{"formula": "HfMoPt₈", "sg": "P1̄", "case": "-2.4% [001] uniaxial strain", "xc": "vdW-DF", "calculated electronic band gap [eV]": 0.0}
{"formula": "Ga₃AlSbPAs₂", "sg": "Pm", "case": "biaxially strained by -0.75% in the (001) plane", "xc": "PBE0@PBE", "calculated electronic band gap [eV]": 1.8}
{"formula": "Ta₂HfC₃", "sg": "I4/mmm", "case": "with the lattice vectors of Ta₂NbC₃", "xc": "GGA-PBEsol", "calculated electronic band gap [eV]": 0.0}
{"formula": "t-HfO₂", "case": "+3% biaxial strain parallel to (110), zero out-of-plane strain", "measured": "unstrained HfO2 (phase not stated): band gap = 6.0 eV", "xc": "HSE06@PBE", "calculated electronic band gap [eV]": 6.4}
{"formula": "ordered Si₀.₅Ge₂.₅N₄", "sg": "Cc", "case": "biaxially strained by -1.6% in the (001) plane", "xc": "GGA-PBE", "calculated electronic band gap [eV]": 3.2}
{"formula": "In2GaSe2S", "case": "sheet, -0.75% uniaxial strain along a shortest lattice vector", "xc": "HSE06@PBE", "calculated electronic band gap [eV]": 2.4}
{"formula": "ordered InTe₀.₅Se₀.₅", "case": "two-dimensional crystal", "xc": "HSE", "calculated electronic band gap [eV]": 1.9}
{"formula": "Fe₆Zn₂BN", "sg": "P4/mmm", "xc": "HSE", "calculated electronic band gap [eV]": 0.0}
{"formula": "Hf₂ZrTiO₈", "sg": "Pmm2", "xc": "optB88-vdW", "calculated electronic band gap [eV]": 2.3}
{"formula": "S", "sg": "P3₁21", "measured": "S (native sulfur, Fddd): band gap = 2.6 eV (approximate)", "xc": "HSE06@PBE", "calculated electronic band gap [eV]": 2.8}
{"formula": "Na2O6BrCl", "sg": "Cm", "xc": "PBE0@PBE", "remark": "doubtful: differences from other cells or methods may come from unequal k-meshes, smearings or other settings", "calculated electronic band gap [eV]": 6.0}
{"formula": "Ge₂SiN₄", "sg": "I4̄2d", "xc": "HSE", "calculated electronic band gap [eV]": 3.9}
{"formula": "InAl7N8", "sg": "P4/mmm", "xc": "GGA-PBEsol", "calculated electronic band gap [eV]": 2.2}
{"formula": "InGaSSe", "case": "two-dimensional crystal, +1% equibiaxial in-plane strain", "xc": "HSE06@PBE", "calculated electronic band gap [eV]": 2.2}
{"formula": "cubic SrTiO₃", "sg": "Pm3̄m", "case": "with the lattice vectors of BaTiO₃", "measured": "unstrained SrTiO3 (Pm-3m): band gap = 3.2 eV (powder, photoelectrochemical photocurrent spectrum)", "xc": "optB88-vdW", "calculated electronic band gap [eV]": 1.7}
{"formula": "ordered Ga₀.₁₂₅Al₀.₈₇₅As", "sg": "P4̄m2", "case": "biaxially strained by +3% in the (001) plane", "xc": "HSE", "calculated electronic band gap [eV]": 1.8}
{"formula": "Mo₃ReS₈", "sg": "P6̄m2", "case": "strained +4.5% in shear between [11̄00] and [112̄0]", "xc": "PBE+D3(BJ)", "calculated electronic band gap [eV]": 0.0}
{"formula": "Pb₂ZrTiO₆", "sg": "Imm2", "case": "strained +1.5% in shear between [010] and [001]", "xc": "HSEsol", "calculated electronic band gap [eV]": 3.9}
{"formula": "InAlSb2", "sg": "P-4m2", "case": "+1.5% biaxial strain in the (001) plane, other dimensions held", "xc": "GGA-PBEsol", "calculated electronic band gap [eV]": 0.3}
{"formula": "CdO", "sg": "Fm-3m", "measured": "optical gap = 2.3 eV", "xc": "HSE", "calculated electronic band gap [eV]": 0.9}
{"formula": "TiSSe", "sg": "P3̄m1", "xc": "SCAN", "calculated electronic band gap [eV]": 0.0}
{"formula": "ZnAl2O4 spinel", "sg": "Fd-3m", "xc": "PBE0@PBE", "calculated electronic band gap [eV]": 6.7}
{"formula": "SnAsSe₃", "case": "two-dimensional crystal, uniaxially strained in-plane by +1.2%, normal to a shortest lattice vector", "xc": "HSE03", "remark": "doubtful: the k-points may have missed a band edge, or a crossing of bands", "calculated electronic band gap [eV]": 1.0}
{"formula": "ordered Zr₀.₅Ti₀.₅O₂", "sg": "Pmn2₁", "case": "biaxially strained by -1% in the (001) plane", "measured": "unstrained Zr0.5Ti0.5O2 (alloy, Pbcn): band gap = 3.65 eV (diffuse reflectance at room temperature)", "xc": "GGA-PBE", "calculated electronic band gap [eV]": 3.3}
{"formula": "ordered InP₀.₄As₀.₆", "sg": "Imm2", "case": "+1.5% biaxial strain parallel to (010), zero out-of-plane strain", "measured": "InP0.4As0.6 (alloy, F-43m): band gap = 0.79 eV (film, 77 K, photoluminescence)", "xc": "LDA", "calculated electronic band gap [eV]": 0.0}
{"formula": "CuAgI₂", "sg": "P4̄m2", "xc": "GFN1-xTB (tight binding)", "calculated electronic band gap [eV]": 2.6}
{"formula": "ordered Mg₀.₅Cd₀.₅F₂", "sg": "Cmmm", "xc": "HSE06@PBE", "calculated electronic band gap [eV]": 6.3}
{"formula": "Ta3VO10", "sg": "Pm", "case": "at 2.5 GPa", "xc": "HSE", "calculated electronic band gap [eV]": 2.9}
{"formula": "In₃P₂As", "sg": "C222₁", "xc": "GGA-PBE", "remark": "doubtful: the gap is so narrow that the bands may be crossed or inverted", "calculated electronic band gap [eV]": 0.1}
{"formula": "Pb₃C₂Ge", "sg": "P3m1", "case": "at a pressure of 2 GPa", "xc": "GGA-PBEsol", "calculated electronic band gap [eV]": 0.0}
{"formula": "Ba₂TiSnO₆", "sg": "Amm2", "xc": "PBE0", "calculated electronic band gap [eV]": 4.5}
{"formula": "KI", "case": "sheet, on the lattice of TlI", "xc": "LDA", "calculated electronic band gap [eV]": 4.1}